Task: estimate the r2SCAN+rVV10 result for ferric selenite (P63/m, hexagonal) (remark: in its own antiferromagnetic order).
Answer: magnetic moment 0.0 Bohr magnetons per atom

Task: estimate the AM05 result for marcasite-type chromium diantimonide (remark: in its own antiferromagnetic order).
Answer: magnetic moment 0.0 Bohr magnetons per atom
Measurements on CrSb2 (I4/mcm) find a saturation moment per atom of 0.4 μB (saturation moment).

Task: estimate the revTPSS result for hexagonal GePd2 (P-62m, hexagonal).
Answer: magnetic moment 0.0 Bohr magnetons per atom

Task: estimate the HSEsol result for GdS3Sc (Pnma, orthorhombic) (remark: in its own antiferromagnetic order).
Answer: magnetic moment 0.0 Bohr magnetons per atom

Q: What does rev-vdW-DF2 give for CsGdTe3Zn (Cmcm, orthorhombic) (remark: in its own antiferromagnetic order)?
A: The magnetic moment is 0.0 Bohr magnetons per atom.

Task: estimate the HSE06+D3 result for barium chromate(V) (R-3m, rhombohedral) (remark: in its own antiferromagnetic order).
Answer: magnetic moment 0.0 Bohr magnetons per atom

Task: estimate the OFR2 result for L21 AlNi2Zr.
Answer: magnetic moment 0.0 Bohr magnetons per atom

Task: estimate the HSE06+D3 result for M-type hexaferrite PbFe12O19 (remark: D3 may have made this false).
Answer: magnetic moment 0.6 Bohr magnetons per atom
Experiment gives it a saturation moment per atom of 0.613 μB (M-type hexagonal ferrite, per formula unit, at 0 K).

Q: What does PBE+D3 give for tolbachite (cupric chloride) (remark: in its own antiferromagnetic order)?
A: The magnetic moment is 0.0 Bohr magnetons per atom.

Q: What does rVV10 give for Rh2VSn (I4/mmm)?
A: The magnetic moment is 0.3 Bohr magnetons per atom.

Q: What does revPBE+D3 give for hcp yttrium (P63/mmc, hexagonal)?
A: The magnetic moment is 0.0 Bohr magnetons per atom.

Task: estimate the PBE result for trichromium silicide (Pm-3n, cubic).
Answer: magnetic moment 0.0 Bohr magnetons per atom

Task: estimate the HSE06 result for β-manganese(II) sulfide (remark: in its own antiferromagnetic order).
Answer: magnetic moment 0.0 Bohr magnetons per atom

Task: estimate the LDA result for AuEuSb (P63/mmc, hexagonal).
Answer: magnetic moment 2.3 Bohr magnetons per atom
When it is measured, the saturation moment per atom is 2.273 μB (single crystal, in a saturating field, in the basal plane, Isothermal magnetization at 2 K).

Task: estimate the revPBE+D3 result for α-cobalt iodide (P-3m1, trigonal) (remark: D3 may have made this false; in its own antiferromagnetic order).
Answer: magnetic moment 0.0 Bohr magnetons per atom

Q: What does r2SCAN give for strontium ferrite (P63/mmc, hexagonal)?
A: The magnetic moment is 0.6 Bohr magnetons per atom.
As measured, SrFe12O19 (P63/mmc) has a saturation moment per atom of 0.644 μB (magnetoplumbite).

Q: What does OFR2 give for VCo3 (P63/mmc)?
A: The magnetic moment is 0.0 Bohr magnetons per atom.

Q: What does rVV10 give for Co2MnGe (Fm-3m)?
A: The magnetic moment is 1.2 Bohr magnetons per atom.
In the lab, Co2MnGe (Fm-3m) shows a saturation moment per atom of 1.28 μB (L21, spontaneous magnetisation at 4.2 or 5 K).

Task: estimate the AM05 result for tetragonal RhTi.
Answer: magnetic moment 0.0 Bohr magnetons per atom

Task: estimate the vdW-DF3-opt2 result for Al5Co2 (P63/mmc, hexagonal).
Answer: magnetic moment 0.0 Bohr magnetons per atom

Q: What does PBE0 give for europium hexaboride (Pm-3m, cubic)?
A: The magnetic moment is 1.0 Bohr magnetons per atom.
In the lab, it shows a net moment of 1 μB/atom.

Task: estimate the r2SCANh result for C15 Zn2Zr.
Answer: magnetic moment 0.4 Bohr magnetons per atom
In experiments on it, the saturation moment per atom is 0.0567 μB.

Task: estimate the LAK result for Y2C electride (R-3m).
Answer: magnetic moment 0.1 Bohr magnetons per atom

Q: What does LDA give for cubic niobium monocarbide?
A: The magnetic moment is 0.0 Bohr magnetons per atom.